DFT results

According to DFT (PBE), ZrMoN2 (P4/mmm, #123) has a cell volume per atom of 11.2 Å³/atom.
According to DFT (PBEsol), HfVN2 (P-6m2, #187) has a cell volume per atom of 9.9 Å³/atom.
At the DFT (PBE) level, W2MoSi6 (C222, #21) shows a cell volume per atom of 13.6 Å³/atom.
At the LAK level, BaPb2Bi2 (P-3m1, #164) (remark: doubtful: it relaxed to a cell whose proportions differ from the given one's by over 8%) shows a cell volume per atom of 44.0 Å³/atom.
At the MACE-MPA-0 (machine-learned potential) level, Ta3NbSe10 (P4mm, #99) shows a cell volume per atom of 40.4 Å³/atom.
According to PET-OMat-S (machine-learned potential), RhAuPb4 (I422) (+2% biaxial strain in the (001) plane) has a cell volume per atom of 25.2 Å³/atom.
At the PET-MAD-S 1.6 (machine-learned potential) level, Al2BN3 (P63mc, #186) shows a cell volume per atom of 9.0 Å³/atom.
At the DFT (PBE) level, BaSrZr2S6 (P-6m2, #187) shows a cell volume per atom of 25.3 Å³/atom.
At the DFT (PBE) level, ZrVN2 (P4/mmm, #123) (remark: not the ground state) shows a cell volume per atom of 10.8 Å³/atom.
At the DFT (PBEsol) level, LaCu2Si2 (I4/mmm) (+1.5% uniaxial strain along [110]) shows a cell volume per atom of 16.7 Å³/atom.
At the AM05 level, MnPt3 (P4/mmm) (remark: not the ground state) shows a cell volume per atom of 14.4 Å³/atom. As measured, MnPt3 (Pm-3m) has a volume of 14.80 Å³/atom (diffraction).
According to r2SCAN meta-GGA, ZrGe2Si3N8 (C2, #5) has a cell volume per atom of 11.0 Å³/atom.
According to PET-OMat-S (machine-learned potential), Ag3CuIn2Sn2 (Pm, #6) has a cell volume per atom of 21.5 Å³/atom.
At the SevenNet-l3i5 (machine-learned potential) level, Li2TaVO6 (P4/m, #83) shows a cell volume per atom of 10.8 Å³/atom.
According to DFT (PBEsol), Al2S3 (R3, #146) has a cell volume per atom of 20.9 Å³/atom.
According to rev-vdW-DF2, CsRbAu2 (Fm-3m, #225) has a cell volume per atom of 36.1 Å³/atom.
According to PET-OMAD-S (machine-learned potential), YInSc5N7 (Cm, #8) (biaxially strained by -1% in the (001) plane) has a cell volume per atom of 11.6 Å³/atom.
According to SevenNet-l3i5 (machine-learned potential), PrPtGa3 (I-4m2, #119) has a cell volume per atom of 19.6 Å³/atom.
According to DFT (PBEsol), MgZnS2 (Cm, #8) (biaxially strained by +2.4% in the (001) plane) has a cell volume per atom of 21.4 Å³/atom.
According to MACE-MPA-0 (machine-learned potential), Ni3Zn (Pm-3m, #221) has a cell volume per atom of 11.5 Å³/atom.
At the SevenNet-l3i5 (machine-learned potential) level, Zr2CoCu (Pm, #6) (-0.75% strain applied along the [001] axis) shows a cell volume per atom of 17.1 Å³/atom.
At the r2SCAN meta-GGA level, Hf2TiO6 (I4/mmm, #139) (under an applied pressure of 4 GPa) shows a cell volume per atom of 10.1 Å³/atom.
According to MACE-MPA-0 (machine-learned potential), CSiO4 (P-6m2) has a cell volume per atom of 13.5 Å³/atom.
According to GFN1-xTB (tight binding), InGaP2 (P3m1, #156) (+3% strain applied along the [11-20] axis) has a cell volume per atom of 24.5 Å³/atom.
At the DFT (PBEsol) level, TaNbW2 (C2/m, #12) (C2/m chemical order, 67% hetero-pairs) shows a cell volume per atom of 16.5 Å³/atom.
According to MACE-MPA-0 (machine-learned potential), Co3NiSi8 (R-3m, #166) (biaxially strained by +3% in the (0001) plane) has a cell volume per atom of 13.6 Å³/atom.
At the SevenNet-0 (machine-learned potential) level, HfNb5N6 (C2/m, #12) shows a cell volume per atom of 11.1 Å³/atom.
According to DFT (PBE), rock-salt AgCl has a cell volume per atom of 22.1 Å³/atom. When AgCl (Fm-3m) is measured, the volume is 21.33 Å³/atom (diffraction).
At the DFT-LDA level, Cd3In2GeO8 (Cm, #8) (-3% strain applied along the [100] axis) shows a cell volume per atom of 13.1 Å³/atom.
At the revTPSS level, RuCoAl2 (P4mm) shows a cell volume per atom of 12.3 Å³/atom.
At the GFN1-xTB (tight binding) level, In2AlP3 (P3m1, #156) (+0.8% strain applied along the [0001] axis) shows a cell volume per atom of 24.7 Å³/atom.
At the DFT (PBEsol) level, NaBiS2 (I41/amd) shows a cell volume per atom of 22.9 Å³/atom.